[r²SCAN] Cs2Zn3ZrF12 [R-3m, rhombohedral], +2.4% (0001) biaxial strain (remark: doubtful): length of lattice vector c = 18.97 Å, longest Zn–neighbour distance in the first coordination sphere = 2.127 Å, out-of-plane strain ε_⊥ for the (0001) orientation = -1.887 %
[r²SCAN+D3(BJ)] ordered Ta0.5Nb0.5WSe4 [P-6m2, hexagonal], under uniaxial strain of -1% in the [11-20] direction: length of lattice vector c = 25.94 Å, crystal density = 8.323 g/cm³, nearest-neighbor distance averaged over all atoms = 2.556 Å, shortest Se nearest-neighbour distance = 2.540 Å, longest Se–neighbour distance in the first coordination sphere = 2.581 Å, mean strain normal to the load axis = 0.195 %
[r²SCAN] IrPt [R-3m, rhombohedral], -1.5% (10-10) biaxial strain: length of lattice vector c = 13.19 Å, crystal density = 22.06 g/cm³, nearest-neighbor distance averaged over all atoms = 2.714 Å, shortest Ir nearest-neighbour distance = 2.714 Å, longest Ir–neighbour distance in the first coordination sphere = 2.789 Å, out-of-plane strain ε_⊥ for the (10-10) orientation = 1.563 %
[r²SCAN] Nb2CN [P4/mmm, tetragonal], under uniaxial strain of +4.5% in the [100] direction: length of lattice vector c = 4.417 Å, crystal density = 7.858 g/cm³, nearest-neighbor distance averaged over all atoms = 2.209 Å, shortest N nearest-neighbour distance = 2.209 Å, longest N–neighbour distance in the first coordination sphere = 2.253 Å, mean strain normal to the load axis = -1.246 %
[GGA-PBEsol] LaRh3 [R-3m], +1% uniaxial strain along [11-20]: length of lattice vector c = 26.26 Å, crystal density = 10.53 g/cm³, nearest-neighbor distance averaged over all atoms = 2.719 Å, shortest Rh nearest-neighbour distance = 2.600 Å, longest Rh–neighbour distance in the first coordination sphere = 2.723 Å, mean strain normal to the load axis = -0.395 %; vs measured: unstrained LaRh3 (R-3m): a = 5.326, c = 26.46 Å (diffraction)
[GGA-PBEsol] PdSe [P42/m], -2% uniaxial strain along [100]: length of lattice vector c = 6.955 Å, crystal density = 7.920 g/cm³, nearest-neighbor distance averaged over all atoms = 2.432 Å, shortest Pd nearest-neighbour distance = 2.424 Å, longest Pd–neighbour distance in the first coordination sphere = 2.458 Å, mean strain normal to the load axis = 0.791 %; vs measured: unstrained PdSe (B34, PdS type, P42/m): c = 6.912 Å; unstrained PdSe (P42/m): density 7.8 g/cm³
[r²SCAN] ordered W0.5Mo0.5VO5 [P-4, tetragonal], under uniaxial strain of -1% in the [100] direction: length of lattice vector c = 4.307 Å, crystal density = 4.844 g/cm³, nearest-neighbor distance averaged over all atoms = 1.729 Å, shortest O nearest-neighbour distance = 1.612 Å, longest O–neighbour distance in the first coordination sphere = 1.962 Å, mean strain normal to the load axis = 0.277 %
[GGA-PBE] delafossite PrCuO2, under uniaxial strain of -1% in the [1-100] direction: length of lattice vector c = 17.15 Å, crystal density = 5.672 g/cm³, nearest-neighbor distance averaged over all atoms = 1.963 Å, shortest O nearest-neighbour distance = 1.823 Å, longest O–neighbour distance in the first coordination sphere = 1.823 Å, mean strain normal to the load axis = 0.374 %; vs measured: unstrained PrCuO2 (R-3m): a = 3.75, c = 17.09 Å (diffraction)
[GGA-PBE] SrPbTi2O6 [I4mm, tetragonal], under uniaxial strain of +1.5% in the [100] direction: length of lattice vector c = 8.368 Å, crystal density = 6.274 g/cm³, nearest-neighbor distance averaged over all atoms = 2.027 Å, shortest O nearest-neighbour distance = 1.791 Å, longest O–neighbour distance in the first coordination sphere = 1.984 Å, mean strain normal to the load axis = -1.672 %
[GGA-PBEsol] Nd2CuO4 [I4/mmm, tetragonal], under uniaxial strain of +4.5% in the [100] direction: length of lattice vector c = 11.69 Å, crystal density = 7.620 g/cm³, nearest-neighbor distance averaged over all atoms = 2.138 Å, shortest Nd nearest-neighbour distance = 2.279 Å, longest Nd–neighbour distance in the first coordination sphere = 2.344 Å, mean strain normal to the load axis = -1.368 %; vs measured: unstrained Nd2CuO4 (tetragonal, I4/mmm): a = 3.94, c = 12.15 Å, density 7.3 g/cm³
[GGA-PBEsol] ordered LiTa0.5Nb0.5O3 [R3, rhombohedral], under uniaxial strain of +1.6% in the [11-20] direction: length of lattice vector c = 13.74 Å, crystal density = 6.005 g/cm³, nearest-neighbor distance averaged over all atoms = 1.934 Å, shortest Li nearest-neighbour distance = 2.046 Å, longest Li–neighbour distance in the first coordination sphere = 2.310 Å, mean strain normal to the load axis = -0.319 %
[GGA-PBEsol] ordered Ba0.5Sr0.5Ti0.5Hf0.5O3 [I-4, tetragonal], -2% (110) biaxial strain: length of lattice vector c = 7.910 Å, crystal density = 7.176 g/cm³, nearest-neighbor distance averaged over all atoms = 2.101 Å, shortest Ti nearest-neighbour distance = 1.916 Å, longest Ti–neighbour distance in the first coordination sphere = 2.001 Å, out-of-plane strain ε_⊥ for the (110) orientation = 1.264 %
[GGA-PBEsol] alpha-LiGaO2 [R-3m], +2.4% uniaxial strain along [11-20]: length of lattice vector c = 14.39 Å, crystal density = 5.027 g/cm³, nearest-neighbor distance averaged over all atoms = 2.016 Å, shortest O nearest-neighbour distance = 1.985 Å, longest O–neighbour distance in the first coordination sphere = 2.171 Å, mean strain normal to the load axis = -0.517 %; vs measured: unstrained LiGaO2 (orthorhombic, Pna21): density 4.175 g/cm³; unstrained LiGaO2 (α, trigonal, R-3m): a = 2.911, c = 14.47 Å
[GGA-PBE] Ti3Mo3Al2C4 [P3m1, trigonal], +1% (10-10) biaxial strain: length of lattice vector c = 18.88 Å, crystal density = 5.842 g/cm³, nearest-neighbor distance averaged over all atoms = 2.225 Å, shortest Mo nearest-neighbour distance = 2.101 Å, longest Mo–neighbour distance in the first coordination sphere = 2.233 Å, out-of-plane strain ε_⊥ for the (10-10) orientation = -0.580 %
[GGA-PBE] ordered W0.5Mo0.5O3 [P4mm, tetragonal] (remark: doubtful): length of lattice vector c = 4.107 Å
[GGA-PBE] Pb2FeTaO6 [P4/mmm, tetragonal], -1% (100) biaxial strain: length of lattice vector c = 8.165 Å, crystal density = 9.590 g/cm³, nearest-neighbor distance averaged over all atoms = 2.120 Å, shortest O nearest-neighbour distance = 1.974 Å, longest O–neighbour distance in the first coordination sphere = 2.092 Å, out-of-plane strain ε_⊥ for the (100) orientation = 0.668 %
[GGA-PBE] rhombohedral Sb (remark: doubtful): length of lattice vector c = 11.54 Å; vs measured: a = 4.31, c = 11.25 Å (rhombohedral)
[GGA-PBEsol] HfNi2Si2 [I4/mmm, tetragonal], +3% (100) biaxial strain: length of lattice vector c = 9.892 Å, crystal density = 8.610 g/cm³, nearest-neighbor distance averaged over all atoms = 2.388 Å, shortest Hf nearest-neighbour distance = 2.870 Å, longest Hf–neighbour distance in the first coordination sphere = 3.188 Å, out-of-plane strain ε_⊥ for the (100) orientation = -3.226 %
[GGA-PBE] wurtzite MgTe [P6_3mc, hexagonal], -1.5% (10-10) biaxial strain: length of lattice vector c = 7.386 Å, crystal density = 3.716 g/cm³, nearest-neighbor distance averaged over all atoms = 2.802 Å, shortest Te nearest-neighbour distance = 2.802 Å, longest Te–neighbour distance in the first coordination sphere = 2.813 Å, out-of-plane strain ε_⊥ for the (10-10) orientation = 1.513 %; vs measured: unstrained MgTe (P63mc): a = 4.54, c = 7.395 Å; unstrained MgTe (wurtzite, P63mc): density 3.85 g/cm³
[GGA-PBEsol] SnSi2 [I4/mmm, tetragonal] (remark: doubtful): length of lattice vector c = 10.17 Å
[PBE+D3(BJ)] Li2PNbS6 [R3, rhombohedral], under uniaxial strain of +1% in the [1-100] direction: length of lattice vector c = 17.84 Å, crystal density = 2.802 g/cm³, nearest-neighbor distance averaged over all atoms = 2.173 Å, shortest Li nearest-neighbour distance = 2.396 Å, longest Li–neighbour distance in the first coordination sphere = 2.435 Å, mean strain normal to the load axis = -0.247 %
[r²SCAN] Cd3Zn3STe5 [P3m1, trigonal] (remark: doubtful): length of lattice vector c = 21.73 Å
[GGA-PBE] Sr3TiMoO7 [I4mm, tetragonal], +2% (100) biaxial strain: length of lattice vector c = 21.19 Å, crystal density = 5.194 g/cm³, nearest-neighbor distance averaged over all atoms = 2.148 Å, shortest O nearest-neighbour distance = 1.948 Å, longest O–neighbour distance in the first coordination sphere = 2.117 Å, out-of-plane strain ε_⊥ for the (100) orientation = -1.066 %
[GGA-PBE] 413 MAX phase Ti4AlN3, under uniaxial strain of +1.2% in the [11-20] direction: length of lattice vector c = 23.40 Å, crystal density = 4.713 g/cm³, nearest-neighbor distance averaged over all atoms = 2.183 Å, shortest Al nearest-neighbour distance = 2.837 Å, longest Al–neighbour distance in the first coordination sphere = 3.031 Å, mean strain normal to the load axis = -0.256 %; vs measured: unstrained Ti4AlN3 (413 MAX phase, P63/mmc): a = 2.988, c = 23.372 Å; unstrained Ti4AlN3 (P63/mmc): density 4.6 g/cm³ (ceramic)
[GGA-PBEsol] α-BeSO4, under uniaxial strain of -1% in the [110] direction: length of lattice vector c = 6.946 Å, crystal density = 2.473 g/cm³, nearest-neighbor distance averaged over all atoms = 1.500 Å, shortest O nearest-neighbour distance = 1.477 Å, longest O–neighbour distance in the first coordination sphere = 1.620 Å, mean strain normal to the load axis = 0.079 %; vs measured: unstrained BeSO4 (tetragonal, I-4): a = 4.493, c = 6.894 Å, density 2.443 g/cm³ (298 K)
[GGA-PBEsol] MnTe [I-4m2, tetragonal], external pressure of 3 GPa (remark: doubtful): length of lattice vector c = 5.839 Å
[GGA-PBEsol] Sr2H2ClBr [P4mm, tetragonal], under uniaxial strain of +0.8% in the [100] direction: length of lattice vector c = 7.041 Å, crystal density = 4.049 g/cm³, nearest-neighbor distance averaged over all atoms = 2.681 Å, shortest H nearest-neighbour distance = 2.457 Å, longest H–neighbour distance in the first coordination sphere = 2.493 Å
[GGA-PBEsol] Ga2Al2B3As7 [I-4m2, tetragonal], under uniaxial strain of +1.2% in the [100] direction: length of lattice vector c = 37.89 Å, crystal density = 4.753 g/cm³, nearest-neighbor distance averaged over all atoms = 2.253 Å, shortest Ga nearest-neighbour distance = 2.395 Å, longest Ga–neighbour distance in the first coordination sphere = 2.402 Å, mean strain normal to the load axis = -0.235 %
[GGA-PBE] rhombohedral KNbO3 [R3m], -0.5% uniaxial strain along [11-20]: length of lattice vector c = 7.062 Å, crystal density = 4.463 g/cm³, nearest-neighbor distance averaged over all atoms = 2.067 Å, shortest Nb nearest-neighbour distance = 1.877 Å, longest Nb–neighbour distance in the first coordination sphere = 1.903 Å, mean strain normal to the load axis = 0.212 %; vs measured: unstrained KNbO3 (distorted perovskite, Amm2): density 4.62 g/cm³
[GGA-PBE] ordered Mg2Si0.5Ge0.5 [P4/mmm, tetragonal], under uniaxial strain of +3% in the [100] direction: length of lattice vector c = 6.350 Å, crystal density = 2.477 g/cm³, nearest-neighbor distance averaged over all atoms = 2.755 Å, shortest Ge nearest-neighbour distance = 2.760 Å, longest Ge–neighbour distance in the first coordination sphere = 2.816 Å, mean strain normal to the load axis = -0.537 %
[GGA-PBEsol] Ti2CO2 [I-4m2, tetragonal], under uniaxial strain of +2% in the [100] direction: length of lattice vector c = 11.63 Å, crystal density = 3.688 g/cm³, nearest-neighbor distance averaged over all atoms = 1.877 Å, shortest C nearest-neighbour distance = 2.034 Å, longest C–neighbour distance in the first coordination sphere = 2.041 Å, mean strain normal to the load axis = -1.116 %
[GGA-PBE] Bi2FeAlO6 [R3, rhombohedral], under uniaxial strain of +1.2% in the [1-100] direction (remark: not the ground state): length of lattice vector c = 13.88 Å, crystal density = 8.002 g/cm³, nearest-neighbor distance averaged over all atoms = 2.001 Å, shortest Bi nearest-neighbour distance = 2.259 Å, longest Bi–neighbour distance in the first coordination sphere = 2.589 Å, mean strain normal to the load axis = -0.378 %